Calculated properties

According to r2SCAN, delafossite CuNdO2 has a highest zone-centre vibrational wavenumber excluding the longitudinal-optical (LO) shift of 665 1/cm, a position of the strongest Raman peak between 120 and 400 cm⁻¹ of 358 1/cm, a Raman scattering efficiency of the strongest peak in the 120–400 cm⁻¹ range of 163.7 10⁻⁹ per cm and steradian, a peak area of the strongest Raman mode in the 120–400 cm⁻¹ region normalized to the area of the entire spectrum of 82 % and a total Raman scattering efficiency in the 120–400 cm⁻¹ range (excluding LO modes) of 163.7 10⁻⁹ per cm and steradian.

At the r2SCAN+rVV10 level, Sb4O5Br2 in #14 shows a highest zone-centre vibrational wavenumber excluding the longitudinal-optical (LO) shift of 837 1/cm, a position of the strongest Raman peak between 120 and 400 cm⁻¹ of 265 1/cm, a Raman scattering efficiency of the strongest peak in the 120–400 cm⁻¹ range of 465.5 10⁻⁹ per cm and steradian, a peak area of the strongest Raman mode in the 120–400 cm⁻¹ region normalized to the area of the entire spectrum of 14 % and a total Raman scattering efficiency in the 120–400 cm⁻¹ range (excluding LO modes) of 1447.6 10⁻⁹ per cm and steradian.

Experiment gives CuMnO2 (C2/m) a highest zone-centre phonon of 688.7 cm⁻¹ (powder, Raman scattering). At the r2SCAN+U level, CuMnO2 in C2/m shows a highest zone-centre vibrational wavenumber excluding the longitudinal-optical (LO) shift of 680 1/cm, a strongest IR peak intensity normalized to the sum of all IR intensities of 57 %, an integrated molar absorption coefficient of the strongest IR line of 1185 km/mol per formula unit, a volume-normalized sum of all IR mode intensities of 45.21 km/mol per Å³ and a wavenumber of the most intense infrared absorption band of 510 1/cm.

As measured, Ag3VO4 (C2/c) has a highest zone-centre phonon of 822 cm⁻¹ (powder, 295 K, Raman spectroscopy). At the r2SCAN+rVV10 level, silver orthovanadate (Ag3VO4) in #121 shows a highest zone-centre vibrational wavenumber excluding the longitudinal-optical (LO) shift of 799 1/cm.

At the r2SCAN level, lanthanum stannate (La2Sn2O7) in #2 shows a highest zone-centre vibrational wavenumber excluding the longitudinal-optical (LO) shift of 733 1/cm, a Raman scattering efficiency of the strongest peak in the 120–400 cm⁻¹ range of 48.1 10⁻⁹ per cm and steradian, a peak area of the strongest Raman mode in the 120–400 cm⁻¹ region normalized to the area of the entire spectrum of 4 % and a total Raman scattering efficiency in the 120–400 cm⁻¹ range (excluding LO modes) of 463.4 10⁻⁹ per cm and steradian.

At the r2SCAN level, YPdGe2 in Immm shows a highest zone-centre vibrational wavenumber excluding the longitudinal-optical (LO) shift of 274 1/cm, a lowest optical phonon frequency of 36 1/cm and an Y vibrational wavenumber (in phase with its own images) of 129.8 1/cm.

According to r2SCAN, Be13Ba in #226 has a highest zone-centre vibrational wavenumber excluding the longitudinal-optical (LO) shift of 665 1/cm, a lowest optical phonon frequency of 128 1/cm and an rms vibrational wavenumber of 460 1/cm.

At the r2SCAN level, K2DyCO7P in #11 shows a highest zone-centre vibrational wavenumber excluding the longitudinal-optical (LO) shift of 1628 1/cm, a Raman scattering efficiency of the strongest peak in the 700–1400 cm⁻¹ range of 16.6 10⁻⁹ per cm and steradian, a peak area of the strongest Raman mode in the 700–1400 cm⁻¹ region normalized to the area of the entire spectrum of 11 % and a total Raman scattering efficiency in the 700–1400 cm⁻¹ range (excluding LO modes) of 49.7 10⁻⁹ per cm and steradian.